First-principles data

[MS-B86bl] SnTi₃ (Pm-3m, #221), +1.2% (110) biaxial strain: DOS near EF (about ±0.2 eV) = 1.309 states/eV per atom, ⟨vF⟩ = 1.813 10⁵ m/s, strain-induced change in total energy = 3.296 meV/atom, average in-plane stress (tensile positive) = 2.765 GPa
[LDA] Bi-I (remark: doubtful: the k-mesh, or the interpolation on it, may be too coarse): DOS near EF (about ±0.2 eV) = 0.099 states/eV per atom
[optB88-vdW] Co₂CuHf₄ (R-3m, #166), +1.2% strain applied along the [0001] axis: DOS near EF (about ±0.2 eV) = 1.018 states/eV per atom
[SCAN+rVV10] Au₄RhSc₅ (P4/mmm, #123): DOS near EF (about ±0.2 eV) = 0.545 states/eV per atom
[r²SCAN] GaLaNPt (P4/nmm, #129), -1.2% strain applied along the [100] axis: DOS near EF (about ±0.2 eV) = 0.301 states/eV per atom, strain-induced change in total energy = 0.832 meV/atom, tension-positive uniaxial stress = -1.116 GPa
[PBEsol] BiPd₅Zn (P4/mmm, #123), +2% (001) biaxial strain (remark: doubtful): DOS near EF (about ±0.2 eV) = 0.605 states/eV per atom, strain-induced change in total energy = 4.293 meV/atom
[r²SCAN] HfPd2Cu (P4/mmm): DOS near EF (about ±0.2 eV) = 0.796 states/eV per atom, ⟨vF⟩ = 2.909 10⁵ m/s
[LDA] InSr (R-3m, #166), starting prototype: CuPt: DOS near EF (about ±0.2 eV) = 0.963 states/eV per atom, ⟨vF⟩ = 4.960 10⁵ m/s
[vdW-DF-C09] BiNiRhSbSr (P4/nmm, #129): DOS near EF (about ±0.2 eV) = 0.727 states/eV per atom
[r²SCAN] AgAu₂CuSn₂ (Immm, #71), +2% [100] uniaxial strain, lateral dimensions fixed: DOS near EF (about ±0.2 eV) = 0.322 states/eV per atom, strain-induced change in total energy = 2.706 meV/atom, tension-positive uniaxial stress = 2.279 GPa
[HSE06] Mg2Au3Ag4 (C2/m), at 20 GPa: DOS near EF (about ±0.2 eV) = 0.206 states/eV per atom
[HSE06+D3(BJ)] Se₂Te₄V₃ (P3m1, #156), ferromagnetically ordered: DOS near EF (about ±0.2 eV) = 0.110 states/eV per atom, near-EF spin polarization = 20.44 %, maximum spin magnetic moment on a single atom = 1.477 μB
[HSEsol+SOC] ReS₆V₂ (Cm, #8), +1.5% [010] uniaxial strain, lateral dimensions fixed: DOS near EF (about ±0.2 eV) = 0.299 states/eV per atom
[PBEsol] FeGaPt₂ (I4/mmm, #139): DOS near EF (about ±0.2 eV) = 0.812 states/eV per atom, ⟨vF⟩ = 2.972 10⁵ m/s, near-EF spin polarization = -69.57 %, maximum spin magnetic moment on a single atom = 2.892 μB, magnetocrystalline anisotropy energy (positive for an easy axis) = -0.653 meV/atom, magneto-crystalline anisotropy energy (MAE) per volume (positive values favour an easy axis) = -7.514 MJ/m³
[WC] C15 Co₂Nb (Fd-3m, #227), +3% strain applied along the [001] axis: DOS near EF (about ±0.2 eV) = 1.609 states/eV per atom
[HSE12] AuCuPd₂Sn₂ (P3m1, #156), +1% strain applied along the [1-100] axis: DOS near EF (about ±0.2 eV) = 0.227 states/eV per atom, strain-induced change in total energy = 0.011 meV/atom, tension-positive uniaxial stress = 0.071 GPa
[PBEsol] Al₃Ga₃Mn₂ (C222, #21), +1.2% (001) biaxial strain: DOS near EF (about ±0.2 eV) = 0.369 states/eV per atom, near-EF spin polarization = 51.83 %, maximum spin magnetic moment on a single atom = 2.024 μB, average in-plane stress (tensile positive) = 2.693 GPa
[LDA] HgSb2 (P-3m1): DOS near EF (about ±0.2 eV) = 0.341 states/eV per atom, ⟨vF⟩ = 7.996 10⁵ m/s
[r²SCAN] L10 FePt (P4/mmm, #123): DOS near EF (about ±0.2 eV) = 0.618 states/eV per atom, ⟨vF⟩ = 5.311 10⁵ m/s, near-EF spin polarization = -55.07 %, maximum spin magnetic moment on a single atom = 3.241 μB [experiment: ordered moment = 2.8 μB (for Fe, by neutron diffraction, on a bulk sample)]
[r²SCAN] Co₂NiSi₅Ti (P3m1, #156), -0.8% strain applied along the [11-20] axis: DOS near EF (about ±0.2 eV) = 0.393 states/eV per atom, strain-induced change in total energy = 0.518 meV/atom, tension-positive uniaxial stress = -1.632 GPa
[PBEsol] SiU₃ (I4/mcm, #140), +2.4% (100) biaxial strain: DOS near EF (about ±0.2 eV) = 2.270 states/eV per atom, strain-induced change in total energy = 20.98 meV/atom, average in-plane stress (tensile positive) = 7.140 GPa
[MGGAC] Fe₃Nb₂Pt₃ (Pmmm, #47): DOS near EF (about ±0.2 eV) = 0.527 states/eV per atom, near-EF spin polarization = -53.04 %, maximum spin magnetic moment on a single atom = 2.825 μB
[HSE06] CGe₃Pb₂Si₂ (Cmm2, #35): DOS near EF (about ±0.2 eV) = 0.299 states/eV per atom
[r2SCAN+D3(BJ)+SOC] Ta5W3 (Im-3m): DOS near EF (about ±0.2 eV) = 0.906 states/eV per atom
[r²SCAN] SiTaV (I4/mmm, #139), in the ZrTaSi lattice: DOS near EF (about ±0.2 eV) = 1.012 states/eV per atom
[OFR2] AuPd₆Pt (P4/mmm, #123): DOS near EF (about ±0.2 eV) = 1.901 states/eV per atom
[PBEsol] VRu8 (I4/mmm): DOS near EF (about ±0.2 eV) = 1.169 states/eV per atom
[HSE06] 3C-Ag, -1.5% (111) biaxial strain: DOS near EF (about ±0.2 eV) = 0.236 states/eV per atom, ⟨vF⟩ = 16.16 10⁵ m/s
[PBEsol] Co₇Ni₂ (Immm, #71), +1% (100) biaxial strain: DOS near EF (about ±0.2 eV) = 1.080 states/eV per atom, near-EF spin polarization = -71.79 %, maximum spin magnetic moment on a single atom = 1.710 μB, strain-induced change in total energy = 3.055 meV/atom, average in-plane stress (tensile positive) = 4.651 GPa
[LDA] Hf₂Mn₃Ru (R-3m, #166): DOS near EF (about ±0.2 eV) = 1.406 states/eV per atom, near-EF spin polarization = 1.40 %, maximum spin magnetic moment on a single atom = 0.106 μB
[PBEsol] Hf₅Te₄ (I4/m, #87), +4.5% shear deformation between [001] and [100]: DOS near EF (about ±0.2 eV) = 0.528 states/eV per atom, strain-induced change in total energy = 8.778 meV/atom, shear component of the stress tensor = 2.658 GPa
[r²SCAN] Pd₂TiZr (P4/mmm, #123), -1.5% (001) biaxial strain: DOS near EF (about ±0.2 eV) = 0.874 states/eV per atom, ⟨vF⟩ = 3.907 10⁵ m/s, strain-induced change in total energy = 4.377 meV/atom, average in-plane stress (tensile positive) = -2.617 GPa